monoclinic wolframite-type CuWO<sub>4</sub>, +3% biaxial strain in the (010) plane, other dimensions held / r2SCAN (remark: not the ground state) / maximum local spin moment 0.705 μ_B; vs experimental value: unstrained CuWO4 (triclinic cuproscheelite, P-1): ordered moment = 0.67 μB (for Cu)
Mg<sub>2</sub>Cd<sub>2</sub>Te<sub>3</sub>S (Pm, monoclinic) / PBEsol / mean electronic dielectric constant ε<sub>∞</sub> 6.138 / polarization-averaged long-wavelength refractive index 2.478
KNa<sub>2</sub>Au<sub>3</sub>SbAs (R3m, rhombohedral) / N12-SX / direction-averaged hole mass m<sub>h</sub> (harmonic mean) 0.170 m_e / enthalpy of mixing ΔH<sub>mix</sub> from the R-3m end members KNa<sub>2</sub>Au<sub>3</sub>As<sub>2</sub> and KNa<sub>2</sub>Au<sub>3</sub>Sb<sub>2</sub> 4.561 meV/atom
Cs<sub>2</sub>P<sub>2</sub>S<sub>5</sub>O (Imm2, orthorhombic) / HSE06 / mean atomic volume 32.4 A^3/atom
NiAs-type IrSn (P63/mmc), +1.5% biaxial strain in the (11-20) plane, other dimensions held / r²SCAN+SOC / electronic DOS in a window of about ±0.2 eV centered on the Fermi energy 0.423 states/eV per atom / Fermi-surface average of v<sub>F</sub> 7.092 10⁵ m/s
PbZn<sub>4</sub>Te<sub>2</sub>Se<sub>3</sub> (Cm, monoclinic) / r2SCAN / effective mass of electrons 0.82 m_e
CdCo2O3 (P3m1) / HSE06 (remark: not the ground state) / mean atomic volume 13.3 A^3/atom
LaZr<sub>3</sub>N<sub>4</sub> (Pm-3m, cubic) / r2SCAN / electronic DOS in a window of about ±0.2 eV centered on the Fermi energy 0.325 states/eV per atom / G<sub>Hill</sub> 132.3 GPa / VRH Young's modulus 329.8 GPa / elastic stiffness constant C<sub>11</sub> 429.6 GPa / elastic stiffness constant C<sub>12</sub> 109.8 GPa / elastic stiffness constant C<sub>44</sub> 116.6 GPa
Rb<sub>2</sub>MgCdF<sub>6</sub> (Fm-3m, cubic), +2.25% biaxial strain in the (001) plane, other dimensions held / r2SCAN / lowest optical phonon frequency at Γ (imaginary shown as negative) 81.18 cm^-1 / mean electronic dielectric constant ε<sub>∞</sub> 2.192 / polarization-averaged long-wavelength refractive index 1.480 / birefringence (n<sub>e</sub> − n<sub>o</sub>) -0.001
KNa2P (R3m) / HSE06 / theoretical smallest direct gap 0.665 eV
ZnCd<sub>3</sub>O<sub>8</sub> (R-3, rhombohedral) / MACE-MPA-0 (machine-learned potential) / shear sound speed (polycrystalline) 2.464 km s⁻¹ / θ<sub>D</sub> from elastic constants 358.6 K
Ag<sub>3</sub>AuS<sub>2</sub> (R32, rhombohedral) / PBEsol / mean atomic volume 22.7 A^3/atom; vs experimental value: Ag3AuS2 (P4132): volume = 19.13 Å³/atom (diffraction)
Cd<sub>2</sub>SnS<sub>2</sub>Te (P3m1, trigonal) / r²SCAN+SOC / electronic DOS in a window of about ±0.2 eV centered on the Fermi energy 0.083 states/eV per atom
hcp Al (P63/mmc), +1.6% uniaxial strain along [0001], other dimensions held / PBEsol (remark: doubtful) / strain energy 2.006 meV/atom
CsZnSbCl<sub>6</sub> (P312, trigonal) / LDA / theoretical energy band gap 3.25 eV
La<sub>2</sub>AgIn<sub>3</sub> (P3m1, trigonal) / PBEsol / elastic stiffness constant C<sub>33</sub> 75.34 GPa / elastic stiffness constant C<sub>44</sub> 47.54 GPa / ħω_p (directional average) 1.521 eV / intraband plasma energy for polarisation parallel to the basal plane 1.739 eV / product of resistivity and electron mean free path, averaged over directions 92.21 10⁻¹⁶ Ω m² / ρλ perpendicular to the c-axis 72.77 10⁻¹⁶ Ω m²